At the r²SCAN+rVV10 level, chalcopyrite CuAlTe2 shows a ΔE (α-NaFeO2 type − this phase) of 214 meV/atom.
According to r2SCAN, HfAl4C4 (P-3m1) has a shear modulus G of 143 GPa and an E of 342 GPa.
According to G0W0@r²SCAN, with r²SCAN's spin-orbit correction, Ag2BeSiTe4 (I-4) (light: lamp, lifetime: 1, gap: G0W0, bands: semilocal) has a calculated bandgap of the PV cell absorber of 1.74 eV.
At the r2SCAN level, CuMg2AlSe4 (I-42m) shows a calculated energy band gap of 1.94 eV.
According to optB86b-vdW, AlGeTe (R-3m) has a calculated density of 4.43 g/cm3 and an energy above the convex hull of competing phases of -29 meV/atom.
According to r²SCAN+DMFT on the frontier bands at 300 K, pyrochlore Lu2V2O7 (Fd-3m) (bands: r2scan, kelvin: 300) has an instantaneous local moment √⟨m_z²⟩ from DMFT for the frontier bands of 1 Bohr magnetons.
At the r2SCAN level, the (01-12) facet of Mn2Ti3Sn(PO4)6 (R3) shows a surface energy γ of 0.67 J/m2.
According to the RPA on the spins' coupling (on r²SCAN+U's orbitals), chromium jarosite (KCr3(SO4)2(OH)6) (remark: too small to rank the orders) has a FM stabilisation energy in the random-phase approximation (RPA) of -5 meV per magnetic atom.
At the PBEsol+DMFT at 600 K with a fixed double counting level, ZrFe6Ga6 (Immm) shows a relative DMFT spectral weight of the magnetic ions at the poorer gap edge (taken as 0 for no gap or a gap set by a wide band) of 0.00 % and a mean persistent Fe moment (DMFT) of 1.49 Bohr magnetons.
According to r2SCAN, Fe4Pt (I4/m) has a calculated energy band gap of 0.00 eV.
At the r2SCAN level, Cu2ZnSiSeS3 (Cm) shows a calculated density of 4.41 g/cm3, an energy above the convex hull of competing phases of 10 meV/atom and an atomization energy per atom of 3.79 eV atom⁻¹.
At the r2SCAN level, Hg2SnSe4 (I-4) shows a calculated density of 6.83 g/cm3, an energy above the convex hull of competing phases of 1 meV/atom and an atomization energy per atom of 2.37 eV atom⁻¹. Measurements on Hg2SnSe4 (I-4) find a density of 7.03 g/cm³ (thiogallate (defect chalcopyrite), directly measured density).
According to r2SCAN, Mn2RhC (P6_3/mmc) has a bulk modulus B0 of 196 GPa.
According to r²SCAN, without spin-orbit coupling, over all directions, Cu2CdGeTe3S (Cm) has an electron effective mass of 0.15 m0.
At the HSE06 level, ThP2S6 (P4_2/m) shows an average volume per atom of 27.4 Å³ per atom.
At the r²SCAN+rVV10 level, alacranite (As8S9) (P2/c) shows a total magnetic moment per atom of 0.00 μB per atom.
According to r²SCAN+U, Co2Sc2O3Se2 (Immm) has a calculated density of 4.83 g/cm3.
According to diffusion Monte Carlo on cohesion (with LDA's fixed nodes, against r²SCAN+rVV10), ordered Sb2Te1.5Se1.5 (Cm) has a cohesive energy correction ΔE_coh from diffusion quantum Monte Carlo of -0.10 eV atom⁻¹.
At the r2SCAN level, Ca4AsCl5 (Cmmm) shows a heat of formation of -2.41 eV atom⁻¹.
At the r2SCAN level, Ag2AsSe3 (P-1) shows a calculated density of 5.93 g/cm3, an energy above the convex hull of competing phases of 31 meV/atom and an atomization energy per atom of 2.81 eV atom⁻¹.
At the r2SCAN level, Ir2Si3 (R-3c) shows an average volume per atom of 16.6 Å³ per atom.
According to r²SCAN+rVV10, MgHgCd2Se4 (I-42m) has a heat of formation of -0.78 eV atom⁻¹.
According to r2SCAN, the (13-2) facet of Tl4GeS4 (Cc) has a surface energy γ of 0.14 J/m2.
At the r2SCAN level, Zr2TiC2 (C2/m) shows a bulk modulus B0 of 174 GPa.
According to r2SCAN, the (211) facet of Ti6PtSb (Pm-3) has a surface energy γ of 1.99 J/m2.
According to r²SCAN+rVV10, AcOF (F-43m) has a max. thickness-shear k² of 8.4 %, a largest thin-film transverse piezoelectric coefficient e31,f of 0.88 C/m2 and a maximum energy harvesting figure of merit e31,f²/ε of 6.6 GPa.
At the r²SCAN+DMFT at 600 K with a fixed double counting, paramagnetic level, Fe5Al6 (Immm) shows an energy gap from paramagnetic DMFT of 0.0 eV, a largest unscreened (instantaneous) local moment along one axis within DMFT of 2.12 Bohr magnetons and a local magnetic moment at long times in dynamical mean-field theory of 1.61 Bohr magnetons.
According to r2SCAN, alpha-ZnCl2 has a total magnetic moment per atom of 0.00 μB per atom.
According to r2SCAN, Ba2Sr(PO4)2 (R-3m) has an average volume per atom of 14.2 Å³ per atom.
At the r2SCAN level, Ho2Ru3Ge5 (Ibam) shows a heat of formation of -0.68 eV atom⁻¹.
At the r2SCAN level, beta-Ti3Au (Pm-3n) (without spin polarization) shows an average volume per atom of 16.4 Å³ per atom. When Ti3Au (Pm-3n) is measured, the volume is 16.54 Å³/atom (diffraction).
At the r²SCAN+rVV10 level, BiGeTe3 (P-31m) shows an average volume per atom of 34.0 Å³ per atom.